orthorhombic RbAgFeF6 in #47 by r2SCAN+U → calculated band gap 0.00 eV
defect chalcopyrite zinc indium selenide by hybrid DFT (HSE06) → magnetic moment 0.00 μB per atom
orthorhombic barium zirconium selenide in #62 by DFT (r2SCAN) → magnetic moment 0.00 μB per atom
tetragonal Rb2NaMnF6 in #139 by DFT (PBE) → magnetic moment 0.40 μB per atom
rhombohedral Mn3Rh4Sb in #166 by r2SCAN+rVV10 → density 9.97 g/cm³, energy above competing phases -18 meV/atom, cohesive energy 5.09 eV/atom, states at Fermi level 0.18 per eV per atom
monoclinic lithium platinate in #12 by DFT (r2SCAN) → density 7.67 g/cm³, cohesive energy 4.39 eV/atom
hexagonal CoNiSi in #189 by DFT (PBE) → bulk modulus 213 GPa
orthorhombic LuThRh in #62 by DFT (r2SCAN) → magnetic moment 0.00 μB per atom
trigonal CaAl2Ge2 in #164 by DFT (PBE) → bulk modulus 57 GPa
orthorhombic Pb3Br2ClF3 in #67, treated as non-magnetic by DFT (r2SCAN) → volume 21.8 Å³ per atom
tetragonal YRe2Si2C in #123 by DFT (r2SCAN) → formation energy -0.39 eV per atom
tetragonal titanium tetrafluoride in #139 by r2SCAN+U → density 3.36 g/cm³; vs measured: TiF4 (Pnma): density 2.798 g/cm³ (293.7 K)
monoclinic Cu2Mn8Se9 in #8 by DFT (r2SCAN) → density 4.71 g/cm³, energy above competing phases 22 meV/atom, cohesive energy 3.76 eV/atom
Heusler Co2VAl by DFT (PBE) → largest atomic moment 0.93 μB, magnetisation 0.49 T, size of the spin polarisation at Fermi level 95 %, lead of parallel spins over the best other order 75 meV per magnetic atom; vs measured: ordered moment 0.92 μB (for Co), saturation moment per atom 0.4875 μB
tetragonal lanthanum oxybromide in #129 by r2SCAN+D3 → formation energy -3.33 eV per atom
PtPb2 in I4/mcm by DFT (r2SCAN) → density 14.15 g/cm³, energy above competing phases 61 meV/atom, cohesive energy 3.94 eV/atom, states at Fermi level 0.48 per eV per atom